DFT results

In₂GaAl₂Sb₅ in Imm2, No. 44; PBEsol (remark: doubtful: the gap is so narrow that the bands may be inverted); hole mass (harmonic mean over directions) 0.059 m_e
zinc-blende BP in F4̄3m, No. 216, ε_[001] = -2.4%, uniaxial; HSE06; theoretical smallest direct gap 4.069 eV; vs measured: BP (F-43m): smallest direct gap 4.25 eV (film, photo- and electroreflectance)
YInSi₂O₇ in C2, No. 5; r²SCAN; formation energy -3.01 eV/atom
MnCu2SiS4 in Pmn21; r²SCAN; volume 18.4 Å³/atom
Ce2FeCo3P4 in C222; PBEsol; density 7.651 g/cm³; mean distance to the nearest neighbour 2.373 Å; lattice constant a 5.398 Å; lattice constant b 9.489 Å; lattice constant c 5.397 Å; mean distance from Fe to its 4 nearest neighbours 2.224 Å
1T-SnSe2 in P-3m1, +4.5% shear strain between [11-20] and [1-100]; rVV10; theoretical band gap 0.00 eV; vs measured: unstrained SnSe2 (P-3m1): band gap 1.02 eV
Sn3Ge3Pb4 in R3m; PBEsol; volume 33.4 Å³/atom
Nb2InC in R-3m; LDA; formation energy -0.47 eV/atom
Cu₂PtAl₃ in Cmmm, No. 65; PBEsol; formation energy -0.45 eV/atom
Mo2Cu3Ag3 in Amm2, on the lattice of Mo2Ru3Ag3; HSE06; density of states within about 0.2 eV of the Fermi level 0.657 states/eV per atom
Ta₄SbC₂As in P6̄m2, No. 187; SCAN; volume 14.7 Å³/atom
RbPBr6 in C2/m, +3% biaxial strain in the (001) plane, other dimensions held; HSE06; lowest optical phonon at the zone centre (negative if imaginary) 17.10 cm⁻¹
MgHfPtZn in F-43m; LDA; elastic constant C44 98.15 GPa; Poisson's ratio (Hill average) 0.324; longitudinal speed of sound in a polycrystal 4.487 km/s; transverse speed of sound in a polycrystal 2.291 km/s; elastic Debye temperature 303.1 K
MgAl₂Se₄ in P4̄2m, No. 111; PET-OMAD-S (machine-learned potential); volume 24.8 Å³/atom
HfMoSi₂C₄ in P3m1, No. 156; PBEsol (remark: without LO-TO splitting); highest zone-center phonon frequency 749 cm-1
VMo in Pm-3m; r²SCAN; density of states within about 0.2 eV of the Fermi level 0.678 states/eV per atom; mean Fermi velocity 6.678 10⁵ m/s; Drude plasma energy (mean over directions) 7.894 eV; resistivity times mean free path, ρλ (mean over directions) 6.176 10⁻¹⁶ Ω m²
LaNi2Ga in R-3m, on the lattice of LaNi2Si; rSCAN (remark: doubtful: the average over energy may be far from the value at the Fermi level itself, and can even change the other way); density of states within about 0.2 eV of the Fermi level 0.693 states/eV per atom
Zr2GaC in P63/mmc; PET-OMat-S (machine-learned potential) (remark: without LO-TO splitting); highest zone-center phonon frequency 556 cm-1
GaO in Immm, No. 71; RPA@r2SCAN; formation energy -1.74 eV/atom
CaCuNiGa₂ in I4̄m2, No. 119; PBEsol; bulk modulus 80 GPa
AuSn2Sb in R3m; PBEsol; elastic Debye temperature 144.3 K
Ca6ZrSe8 in Fm-3m, -2.25% biaxial strain in the (001) plane; PET-MAD-S 1.6 (machine-learned potential); lowest optical phonon at the zone centre (negative if imaginary) 57.23 cm⁻¹
merenskyite (PdTe₂); MS1; volume 23.9 Å³/atom; vs measured: volume 23.90 Å³/atom (113 K, diffraction)
GaIn4P2As3 in Imm2; PBEsol; shear modulus (Hill average) 30.77 GPa; Young's modulus (Hill average) 79.20 GPa; Poisson's ratio (Hill average) 0.287; Vickers hardness (empirical estimate) 4.647 GPa; longitudinal speed of sound in a polycrystal 4.437 km/s; transverse speed of sound in a polycrystal 2.425 km/s
La₂Co₂I in P6̄m2, No. 187; PBEsol (remark: without LO-TO splitting); highest zone-center phonon frequency 266 cm-1
Rb₂LuGaBr₆ in R3̄, No. 148; LDA; volume 32.3 Å³/atom
Ti₃AuN in Pm3̄m, No. 221, under biaxial strain of +3% in the (001) plane; PBEsol; net magnetic moment 0.14 μB/atom
ZrMoSi in P6̄2m, No. 189; r2SCAN+D3(BJ)-ATM+SOC; density of states within about 0.2 eV of the Fermi level 1.023 states/eV per atom
Pd₃AgCu₂ in P4/mmm, No. 123; PET-OMAD-S (machine-learned potential); volume 13.9 Å³/atom
CoPtCu₁₀ in C2/m, No. 12; WC; density of states within about 0.4 eV of the Fermi level 0.576 states/eV per atom; spin polarisation near the Fermi level -42.33 %; largest spin moment on one atom 1.402 μB
HfPtPdCu in I-4m2, +0.8% biaxial strain in the (001) plane; MACE-MPA-0 (machine-learned potential); lowest optical phonon at the zone centre (negative if imaginary) 111.3 cm⁻¹
BaScZn4 in Pmmm; HSE06; density of states within about 0.2 eV of the Fermi level 0.545 states/eV per atom; shear modulus (Hill average) 24.46 GPa; Young's modulus (Hill average) 61.56 GPa; Poisson's ratio (Hill average) 0.258; longitudinal speed of sound in a polycrystal 3.677 km/s; transverse speed of sound in a polycrystal 2.099 km/s